| Formula | Symmetry | Case | experiment | Theory | Remark | Incompressibility [GPa] |
|---|---|---|---|---|---|---|
| Nb4AlC3 | P63/mmc | - | - | r²SCAN | - | 226 |
| diaspore (AlO(OH)) | Pnma | - | bulk modulus 145.3 GPa (ultrasonics by Haussühl) | revPBE+D3 | - | 153 |
| monoclinic InNbO$_4$ | P2/c | - | bulk modulus 179 GPa (powder, synchrotron X-ray diffraction under pressure) | PBE+D3 | - | 167 |
| skutterudite CeOs$_4$P$_{12}$ | - | - | bulk modulus 150 GPa (filled skutterudite, LaFe4P12 type, x-ray diffraction) | r2SCAN+rVV10 | - | 192 |
| trigonal CoBr$_2$ | P-3m1 | - | bulk modulus 24.9 GPa | r2SCAN, Reuss's bound, as under hydrostatic pressure | - | 11 |
| chalcopyrite CuInSe$_2$ | - | - | bulk modulus 72 GPa (X-ray diffraction in a diamond anvil cell) | SCAN | - | 62 |
| Si | - | - | bulk modulus 98 GPa (diamond) | OFR2 | - | 95 |
| Ta$_2$AlC MAX phase | P6$_3$/mmc | on the r2SCAN structure | bulk modulus 251 GPa (by compression in a diamond-anvil cell) | RPA | - | 202 |
| cubic BaZrO3 | Pm-3m | - | - | GGA-PBEsol | - | 163 |
| TiFe | Pm-3m | - | - | revPBE+D3 | - | 213 |
| spherocobaltite (CoCO$_3$) | - | - | bulk modulus 125 GPa (calcite structure, powder, 300 K, high-pressure energy-dispersive XRD) | optB88-vdW, Reuss's bound, as under hydrostatic pressure | - | 122 |
| palmierite-type Sr$_3$(PO$_4$)$_2$ | - | on the r2SCAN structure | bulk modulus 89.5 GPa (powder, room-temperature synchrotron XRD in multianvil press to 20 GPa) | AFQMC, under hydrostatic pressure | in a supercell of 13 atoms, carried to the infinite crystal by the RPA | 99 |
| zinc-blende AlAs | F-43m | - | bulk modulus 77 GPa (zincblende) | vdW-DF2 | - | 57 |
| pyrite-type PtSb$_2$ | Pa-3 | - | - | SCAN | - | 124 |
| cubic Ca$_3$Fe$_2$Si$_3$O$_{12}$ | Ia-3d | - | bulk modulus 159 GPa (garnet, 300 K, natural sample, K' fixed at 4, high-pressure compression) | GGA-PBE | - | 135 |
| huntite-type YAl$_3$(BO$_3$)$_4$ | - | - | - | revTPSS | - | 194 |
| calcite-type MgCO$_3$ | - | - | bulk modulus 113.8 GPa (calcite type, 298 K, adiabatic, Hill average from measured single-crystal stiffnesses, ultrasonic pulse) | revPBE, Reuss's bound, as under hydrostatic pressure | - | 90 |
| B2 TiNi | Pm-3m | - | bulk modulus 140 GPa (B2) | revTPSS | - | 180 |
| monoclinic Ca$_4$LaO(BO$_3$)$_3$ | Cm | - | - | BEEF-vdW | - | 88 |
| C15 ZrMo2 | Fd-3m | - | bulk modulus 200.4 GPa (C15, sample with 5% Mo second phase, 0.7% porosity, ultrasonic velocities) | BLYP | - | 174 |
| B1 CsF | - | - | bulk modulus 25 GPa | PBEsol, Reuss's bound at 300 K, on the crystal relaxed again in that | - | 22 |
| bertrandite (Be$_4$Si$_2$O$_7$(OH)$_2$) | - | - | bulk modulus 70 GPa (bertrandite, single crystal, isothermal, static compression) | PBE, Reuss's bound, as under hydrostatic pressure | - | 71 |
| wurtzite ZnS | P6$_3$mc | - | bulk modulus 76.4 GPa (single crystal) | r2SCAN0 | - | 81 |
| TmPO4 | I41/amd | - | bulk modulus 144 GPa (zircon, 300 K, high-pressure XRD) | r²SCAN | - | 166 |